* monoclinic W2MoReTe8 [Pm, #6], biaxially strained by +1.6% in the (001) plane: PBE+D3(BJ) volume 24.8 Å³ per atom
* rhombohedral PbSi4C5 [R3m, #160]: GFN1-xTB (tight binding) volume 12.3 Å³ per atom
* monoclinic In7P4As3 [Cm, #8], biaxially strained by +2.4% in the (001) plane: PBEsol+D3(BJ) volume 27.0 Å³ per atom
* rhombohedral HgZnSSe [R3m, #160], uniaxial strain ∥ [0001]: -2.4%: PET-OMAD-S (machine-learned potential) volume 23.5 Å³ per atom
* cubic InTe [Fm-3m, #225], biaxially strained by -2.4% in the (001) plane: PET-OMat-S (machine-learned potential) volume 30.3 Å³ per atom [observed: unstrained InTe (Fm-3m): volume 29.22 Å³/atom (diffraction)]
* trigonal PdNiIn3 [P3m1, #156], uniaxial strain ∥ [11-20]: -0.75%: MACE-MPA-0 (machine-learned potential) volume 19.4 Å³ per atom
* cubic Rb2MoCl6 [Fm-3m, #225]: PBE volume 29.1 Å³ per atom
* Ti4PdPt3Ge4 [P-43m]: PET-MAD-S 1.6 (machine-learned potential) volume 17.5 Å³ per atom
* monoclinic GaAlSb2 [Cm, #8]: PET-MAD-S 1.6 (machine-learned potential) volume 29.2 Å³ per atom
* h-BaTiO3: optB88-vdW volume 13.6 Å³ per atom [observed: volume 13.21 Å³/atom (296 K, diffraction)]
* orthorhombic MgCuZn [Imma, #74], biaxially strained by -0.8% in the (001) plane: PET-MAD-S 1.6 (machine-learned potential) volume 14.6 Å³ per atom
* monoclinic InAl3SbAs3 [Cm, #8]: PBEsol volume 25.6 Å³ per atom
* ilmenite-type MgTiO3: PBE volume 10.5 Å³ per atom [observed: volume 10.25 Å³/atom (diffraction)]
* trigonal WMoCSi [P3m1, #156], biaxially strained by -2% in the (0001) plane: PET-MAD-S 1.6 (machine-learned potential) volume 12.2 Å³ per atom
* orthorhombic H2MnFeO4 [Pmc21, #26]: PET-OMat-S (machine-learned potential) volume 8.9 Å³ per atom
* orthorhombic TaVO4 [Cmmm, #65], ferromagnetic (110) planes stacked antiferromagnetically: PBE volume 11.3 Å³ per atom
* tetragonal CuInSi [I4mm, #107]: LDA volume 16.3 Å³ per atom
* rocksalt TiN [Fm-3m, #225], uniaxial strain ∥ [001]: +2%: PBEsol volume 9.4 Å³ per atom [observed: unstrained TiN (Fm-3m): volume 9.49 Å³/atom (diffraction)]
* rhombohedral SnSi7C8 [R3m, #160], uniaxial strain ∥ [0001]: -1%: PBE volume 11.1 Å³ per atom
* CaF2-type NiSi2: GFN1-xTB (tight binding) volume 15.0 Å³ per atom [observed: volume 13.17 Å³/atom (diffraction)]
* monoclinic InGaAs2 [Cm, #8]: PBEsol volume 25.3 Å³ per atom
* monoclinic Ge2BiSbTeSe4 [Cm, #8]: PET-OMat-S (machine-learned potential) volume 29.5 Å³ per atom
* ScBi2AlO6 [R3], +2% biaxial strain in the (0001) plane: SevenNet-l3i5 (machine-learned potential) volume 13.0 Å³ per atom
* tetragonal Mn3Al [I4/mmm, #139], biaxially strained by +1% in the (001) plane: PET-OMat-S (machine-learned potential) volume 12.5 Å³ per atom